crystal & space group & system & method & remark & E$_{vac}$ − E$_{VBM}$ [eV] & experiment \\
\hline
trigonal ordered Mg$_{0.5}$Cd$_{0.5}$S$_{0.5}$Se$_{0.5}$(11$\bar{2}$0) slab & P3m1 & thickness t = 16.7 Å & WC & - & 6.19 & - \\
trigonal ordered In$_{0.5}$Ga$_{0.5}$N(11$\bar{2}$0) slab & P3m1 & thickness t = 10.1 Å & AM05 & - & 5.35 & - \\
rhombohedral MgPbSSe(11$\bar{2}$0) slab & R3m & thickness t = 6.1 Å & PBE0@PBE & - & 5.37 & - \\
GaNbO4 & C2/m & (110) surface, 3.6 Å film & r²SCAN & - & 7.84 & - \\
YScInN3 & Imm2 & (010) surface, 7.0 Å film & LDA & - & 4.19 & - \\
monoclinic ordered Mg$_{0.8}$Zn$_{0.2}$O(110) slab & C2/m & thickness t = 5.6 Å & GGA-PBEsol & - & 4.80 & - \\
4H-zinc monosulfide(10$\bar{1}$0) slab & - & thickness t = 16.7 Å & SCAN & - & 6.08 & ZnS (phase not stated): ionisation energy = 7.5 eV \\
monoclinic BeCd$_4$Se$_2$Te$_3$(010) slab & Cm & thickness t = 4.3 Å & PBEsol+D3 & - & 5.64 & - \\
cubic CsKS(110) slab & F$\bar{4}$3m & thickness t = 13.7 Å & r²SCAN & - & 3.32 & - \\
trigonal GaAl$_2$AsSb$_2$(11$\bar{2}$0) slab & P3m1 & thickness t = 6.4 Å & HSE06@PBE & - & 5.28 & - \\
orthorhombic diniobium pentoxide(010) slab & Pmmn & thickness t = 6.4 Å & GGA-PBE & - & 5.90 & Nb2O5 (phase not stated): ionisation energy = 7.79 eV \\
O'3-sodium nickel dioxide(100) slab & C2/m & thickness t = 5.0 Å & GGA-PBEsol & - & 6.47 & - \\
In2PAs & P3m1 & (11-20) surface, 8.4 Å film & GGA-PBEsol & - & 5.25 & - \\
3R-moly disulfide & R3m & atomically thin sheet, number of layers: 1 & LDA & - & 6.19 & MoS2 (2H monolayer, P63/mmc): ionisation energy = 6.02 eV (monolayer, UPS) \\
rutile germanium(IV) oxide(100) slab & - & thickness t = 13.3 Å & PBE+D3(BJ) & - & 8.29 & - \\
monoclinic gallium monotelluride & C2/m & atomically thin sheet, number of layers: 1 & LDA & - & 5.04 & GaTe (C2/m): ionisation energy = 4.95 eV \\
zinc-blende tin monocarbide(110) slab & - & 5.4 Å thick hydrogen-passivated film & HSE06@PBE & - & 5.17 & - \\
trigonal HfSSe & P3m1 & atomically thin sheet, 2 monolayers & GGA-PBEsol & doubtful & 5.98 & - \\
orthorhombic RbO(100) slab & Immm & thickness t = 6.2 Å & GGA-PBE & - & 1.96 & - \\
tetragonal magnesium chromate(VI) & I4$_1$/amd & (110) facet, thickness t = 9.4 Å & LAK & doubtful & 8.01 & - \\
rhombohedral AgBiAsI(11$\bar{2}$0) slab & R3m & thickness t = 10.4 Å & GGA-PBE & doubtful: the cells may differ in a second way, such as a distortion that only some of them made, so their differences needn't come from the stated change & 5.12 & - \\
alpha-NaFeO2 & R-3m & (11-20) surface, 4.6 Å film & r²SCAN & not the ground state & 3.61 & - \\
trigonal ScCu$_2$GaO$_4$(11$\bar{2}$0) slab & P$\bar{3}$m1 & thickness t = 4.6 Å & LDA & - & 4.73 & - \\
rock-salt rubidium bromide(110) slab & - & thickness t = 7.4 Å & GGA-PBE & - & 5.29 & - \\
wurtzite BeTe & P63mc & (11-20) surface, 12.0 Å film & HSE & - & 5.84 & - \\
BiBr3 & P-31m & sheet, 1 layer & HSE03 & - & 7.72 & - \\
monoclinic lutetium disilicate(110) slab & C2/m & thickness t = 15.8 Å & revPBE & - & 6.34 & - \\
Si$_4$H & - & atomically thin sheet & r²SCAN & - & 4.91 & - \\
hexagonal trisodium antimonide(0001) slab & - & thickness t = 14.2 Å & GGA-PBE & - & 2.85 & Na3Sb (P63/mmc): ionisation energy = 3.1 eV (film, photoelectric threshold energy, photoemission threshold) \\
trigonal ordered Mg$_{0.5}$Zn$_{0.5}$Se(11$\bar{2}$0) slab & P3m1 & thickness t = 6.2 Å & PW91 & - & 6.05 & - \\
tetragonal CdZn$_2$S$_3$(100) slab & I$\bar{4}$m2 & thickness t = 7.9 Å & HSE & - & 6.63 & - \\
tetragonal ordered Hf$_{0.5}$Zr$_{0.5}$Se$_2$(100) slab & I$\bar{4}$m2 & thickness t = 7.9 Å & GGA-PBE & doubtful: the cell's symmetry or starting geometry may have kept it from a lower structure & 5.38 & - \\